MgCoO3 [R-3], (0001) surface, 9.0 Å film; WC; maximum spin magnetic moment on a single atom: 0.691 μB
Ti$_{3}$Ga$_{2}$N(001) surface [#213], 10.2 Å film; r2SCAN meta-GGA; work function φ: 3.79 eV
tetragonal potassium tetrahydroborate; HSE06 hybrid DFT; atomic volume: 12.3 A^3/atom [experiment: volume 12.01 Å³/atom (diffraction)]
InSb (indium(III) antimonide) [#156], manganese-on-indium substitution, 1 in 18; DFT (PBEsol) (remark: doubtful: the moment doesn't fit the electron count, so bands are partly filled on this k-mesh); total magnetization of the cell: 4.426 μB; maximum spin magnetic moment on a single atom: 3.947 μB
Ca$_{2}$MgGa$_{3}$Al$_{4}$ [#115], neutral interstitial boron, 30-atom cell; WC; electronic DOS in a window of about ±0.4 eV centered on the Fermi energy: 0.305 states/eV per atom
Ga₄Zn₄YLa [Cmmm]; PET-OMat-S (machine-learned potential); formation energy from the elements: -0.46 eV per atom
Ca$_{2}$Mg$_{6}$Y [#191], neutral magnesium vacancy defect, 27-atom cell; r2SCAN meta-GGA; electronic DOS in a window of about ±0.4 eV centered on the Fermi energy: 0.792 states/eV per atom
CaScGa [#129], neutral calcium vacancy defect, 24-atom cell; DFT (PBEsol); electronic DOS in a window of about ±0.4 eV centered on the Fermi energy: 0.873 states/eV per atom
Mn$_{3}$Rh$_{2}$Pt [#164]; HSE06 hybrid DFT; calculated bandgap: 0.00 eV
Cs$_{2}$ZnSi [#63]; HSE06 hybrid DFT; calculated widest gap in the density of states around E$_{F}$: 1.016 eV; calculated energy gap between occupied and unoccupied states: 1.016 eV
ordered Mg$_{0.5}$Zn$_{0.5}$S [#115], indium-on-magnesium substitution, 1 in 8; HSE06 hybrid DFT; calculated widest gap in the density of states around E$_{F}$: 2.691 eV; calculated energy gap between occupied and unoccupied states: 0.321 eV; total magnetization of the cell: 1 μB; maximum spin magnetic moment on a single atom: 0.299 μB
In2SeS [P63mc], Sn substituting for In (site 1 of 4), 1 in 24; vdW-DF-C09 (remark: doubtful); total magnetization of the cell: 0.247 μB; maximum spin magnetic moment on a single atom: 0.053 μB
NaLiBe2P2 [P-3m1], (11-20) surface, 5.5 Å film; r2SCAN meta-GGA; IP: 4.81 eV
La$_{2}$Ag$_{2}$O$_{5}$(100) surface [#12], 18.4 Å film; HSE06 hybrid DFT (remark: doubtful); work function φ: 4.85 eV
Zn2SnGeAs4 [I-4]; DFT (PBEsol); formation energy from the elements: -0.13 eV per atom
ordered Hg$_{0.4}$Zn$_{0.6}$Se$_{0.4}$Te$_{0.6}$ [#160]; DFT (PBEsol); bulk modulus B$_{0}$: 51 GPa
OsO$_{2}$Cl$_{2}$, iodine-on-chlorine substitution in a sheet, 1 in 8; r2SCAN meta-GGA (remark: doubtful: the cells may be in different spin or electronic states, so their differences needn't come from the stated change); work function φ: 7.17 eV
YCuP [#187]; DFT (PBEsol); electronic DOS in a window of about ±0.2 eV centered on the Fermi energy: 0.476 states/eV per atom; average electron speed at the Fermi level: 4.555 10⁵ m/s; modulus of rigidity (Hill average): 82.89 GPa; VRH Young's modulus: 202.4 GPa; second-order elastic constant C$_{11}$: 260.1 GPa; second-order elastic constant C$_{12}$: 88.53 GPa
TaRh(001) surface [#129], 6.0 Å film; SevenNet-0 (machine-learned potential); surface energy: 2.79 J/m2
TiGeO$_{4}$ [#65], neutral interstitial hydrogen, 24-atom cell; r2SCAN meta-GGA; maximum host-atom displacement: 0.205 Å
YAg$_{2}$Si$_{2}$ [#139], neutral silicon interstitial, 25-atom cell, from the pure elements; DFT (PBEsol); formation energy: 3.33 eV
Ca$_{3}$Ga$_{4}$Si$_{2}$(001) surface [#12], 16.5 Å film; HISS; electronic DOS in a window of about ±0.2 eV centered on the Fermi energy: 0.168 states/eV per atom
RbCuFCl$_{2}$ [#140], oxygen-on-fluorine substitution, 1 in 6; r2SCAN meta-GGA; electronic DOS in a window of about ±0.4 eV centered on the Fermi energy: 0.269 states/eV per atom
Cs$_{2}$KIrO$_{6}$ [#225], sulfur-on-oxygen substitution, 1 in 24; DFT (PBEsol); substitution energy: 2.28 eV
ZrTiWSi$_{2}$ [#65]; OFR2; formation energy from the elements: -0.68 eV per atom
LaYRh2Ge4 [C2/m]; HSE06 hybrid DFT; electronic DOS in a window of about ±0.4 eV centered on the Fermi energy: 0.305 states/eV per atom
Ba$_{2}$Ag$_{4}$BiAs$_{3}$ [#115]; r2SCAN meta-GGA (remark: doubtful); electronic DOS in a window of about ±0.4 eV centered on the Fermi energy: 0.271 states/eV per atom
Ba$_{2}$Se$_{3}$ [#2]; r2SCAN meta-GGA; atomic volume: 34.3 A^3/atom
TaNb$_{2}$N$_{3}$ [#164], phosphorus-on-nitrogen substitution (site 4 of 4), 1 in 24; HSE06 hybrid DFT; electronic DOS in a window of about ±0.4 eV centered on the Fermi energy: 0.156 states/eV per atom
La$_{2}$ZnIn [#123]; DFT (PBEsol); bulk modulus B$_{0}$: 52 GPa
Ag5AuSn4Sb4 [P-1]; PET-MAD-S 1.6 (machine-learned potential); θ$_{D}$ from the mean sound velocity: 158.4 K
Sn$_{2}$Se$_{3}$ (tin sesquiselenide) [#167], (0001) face, 9.7 Å film; r2SCAN+D3(BJ); work function φ: 4.78 eV